Q: What does DFT (r2SCAN) give for Ti<sub>5</sub>WSi<sub>4</sub> (titanium tungsten silicide) (P4/m)?
A: The bulk modulus K is 171 GPa.

Q: What does r2SCAN+U give for bismuth ferrite (Pcca)?
A: The bulk modulus K is 80 GPa.
In experiments on BiFeO3 (R3c), the bulk modulus is 100 GPa (powder, synchrotron XRD in a diamond anvil cell at room temperature).

Q: What does DFT (r2SCAN) give for ZnBe<sub>4</sub>O<sub>5</sub> (zinc beryllium oxide) (P2<sub>1</sub>)?
A: The bulk modulus K is 206 GPa.

Q: What does r2SCAN+rVV10 give for ordered Mg<sub>0.5</sub>Cd<sub>0.5</sub>Te (Pmc2<sub>1</sub>)?
A: The bulk modulus K is 40 GPa.

Q: What does r2SCAN+rVV10 give for BaSiAs2 (I-42d)?
A: The bulk modulus K is 51 GPa.

Task: estimate the r2SCAN+rVV10 result for VNbTi<sub>4</sub>Li<sub>4</sub>F<sub>30</sub> (I4<sub>1</sub>/a).
Answer: bulk modulus K 30 GPa

Q: What does DFT-PBE give for DyPt2Ga (Pnma)?
A: The bulk modulus K is 129 GPa.

Task: estimate the DFT-PBE result for the Mg-Ag-Ga compound MgAg<sub>5</sub>Ga<sub>3</sub> (R-3c).
Answer: bulk modulus K 73 GPa

Q: What does DFT (r2SCAN) give for barium pentafluoroaluminate (P2<sub>1</sub>)?
A: The bulk modulus K is 53 GPa.

Task: estimate the DFT (r2SCAN) result for EuHfO<sub>3</sub> (europium hafnium oxide) (Imma).
Answer: bulk modulus K 172 GPa

Task: estimate the DFT (r2SCAN) result for LiLuSi (lithium lutetium silicide) (P-62m) (spin polarisation off).
Answer: bulk modulus K 69 GPa

Task: estimate the DFT (r2SCAN) result for GdSi<sub>3</sub> (gadolinium silicide) (Pm-3m).
Answer: bulk modulus K 82 GPa

Q: What does DFT (r2SCAN) give for SrAgGe (strontium silver germanide) (P6<sub>3</sub>/mmc) (spin polarisation off)?
A: The bulk modulus K is 49 GPa.

Q: What does DFT-PBE give for tetragonal Ruddlesden-Popper Hf<sub>2</sub>Sr<sub>3</sub>O<sub>7</sub> (spin polarisation off)?
A: The bulk modulus K is 133 GPa.

Q: What does DFT-PBE give for Ti<sub>2</sub>S<sub>2</sub>F (I4/mmm)?
A: The bulk modulus K is 93 GPa.

Task: estimate the DFT-PBE result for the Mo-Ir-Sn compound MoIr<sub>6</sub>Sn (P-6m2).
Answer: bulk modulus K 294 GPa